DFT results

GW (G0W0 from r2SCAN) gives Hg2Cd4S3Se3 (P3m1) (+1.6% biaxial strain in the (0001) plane) a calculated band gap of 0.74 eV.
PBEsol+DMFT predicts that Pd6MnNiS8 (P2/m) (+1% uniaxial strain along [100]) has a calculated band gap of 0.00 eV.
DFT-PBEsol predicts that Ti2MoRh (Pm-3m) has a calculated band gap of 0.00 eV.
mTASK gives Cs3H2F (I4/mmm) a calculated band gap of 6.42 eV.
r2SCAN+D3(BJ) predicts that scandium oxyiodide (C2/m) has a calculated band gap of 2.32 eV.
HSE12 predicts that CoPd4In3 (P2/m) has a calculated band gap of 0.00 eV.
B3PW91 gives InN (P42/mnm) (-1.5% biaxial strain in the (001) plane, other dimensions held) a calculated band gap of 1.23 eV. In the lab, unstrained InN (wurtzite, P63mc) shows a band gap of 0.69 eV (0 K).
r2SCAN0 gives chalcopyrite AgAlSe2 (I-42d) a calculated band gap of 3.28 eV. Measurements on it find a band gap of 2.55 eV (chalcopyrite).
DFT-HSE06 predicts that rock-salt SrO (Fm-3m) has a calculated band gap of 4.77 eV. When it is measured, the band gap is 6.1 eV (rocksalt, powder, O K-edge XES and XAS).
PBE0-1/3 predicts that Zr2TiS6 (P-31m) (P-31m order with 67% unlike pairs) has a calculated band gap of 2.55 eV.
TM predicts that tungsten (Im-3m) (-0.5% uniaxial strain along [110]) has a calculated band gap of 0.00 eV. When unstrained W (Im-3m) is measured, the band gap is 0 eV (a metal, no gap).
DFT (LDA) gives Nb4Zn3 (P6/mmm) a calculated band gap of 0.00 eV.
DFT (LDA) predicts that RbMg4As3 (P4/mmm) has a calculated band gap of 1.15 eV.
DFT-PBEsol predicts that CeLuK2F8 (P4/mmm) has a calculated band gap of 0.00 eV.
PBEsol+DMFT gives Fe4PtPd3 (C2/m) a calculated band gap of 0.00 eV.
DFT-r2SCAN gives K2Ag2TiS4 (C222) (C222 order with 100% unlike pairs) a calculated band gap of 1.83 eV.
TM gives NpAlGa (P6/mmm) (+2.4% biaxial strain in the (0001) plane) a calculated band gap of 0.00 eV.
HSE12s gives Pb2Cd2SnSe5 (P-1) (at 1 GPa) a calculated band gap of 0.83 eV.
DFT-HSE06 gives NiPbH6 (R-3m) (-1.2% biaxial strain in the (10-10) plane) a calculated band gap of 3.08 eV.
evGW0@r2SCAN predicts that silicon carbide (P3m1) (+2% biaxial strain in the (11-20) plane, other dimensions held) has a calculated band gap of 2.60 eV. Measurements on unstrained SiC (6H) find a band gap of 3.0 eV (indirect, approximate).
HSE12 gives HfZr3Si8 (Cm) (Cm order) a calculated band gap of 0.00 eV.
r2SCANh gives ordered Mg0.25Cd0.75Te (I-42m) (+1.5% biaxial strain in the (110) plane) a calculated band gap of 1.92 eV.
rMS-RPBEl predicts that Fe3CoPtNi7 (Pmmm) has a calculated band gap of 0.00 eV.
DFT-r2SCAN predicts that Hf3B2N (P-3m1) (on the lattice of Hf3C2N) has a calculated band gap of 0.00 eV.
HISS predicts that C4H9NO4Se (Pc) (at 1 GPa) has a calculated band gap of 5.73 eV.
HSE06+D3(BJ) predicts that ordered InSbS1.5Te1.5 (P2/m) (on the lattice of Bi2Sb2S3Te3) has a calculated band gap of 0.00 eV.
r2SCANh predicts that α-tin selenide (Pnma) has a calculated band gap of 1.27 eV. When it is measured, the band gap is 0.88 eV (B29).
DFT-HSE06 gives Ta4FeP (P4/mcc) (+2.4% biaxial strain in the (001) plane) a calculated band gap of 0.00 eV.
DFT-r2SCAN predicts that ordered Sr0.5Ca0.5PbS2 (Imma) has a calculated band gap of 2.51 eV.
DFT-HSE06 predicts that SrNiH6 (R-3m) has a calculated band gap of 3.02 eV.
DFT (LDA) gives ZrNi2Hg3 (P6/mmm) a calculated band gap of 0.00 eV.
SCAN0 predicts that silicon monotelluride (Cmc2_1) has a calculated band gap of 1.79 eV. In the lab, SiTe (amorphous) shows an optical gap of 1.24 eV (mobility edge to mobility edge transition, pump-probe reflectivity).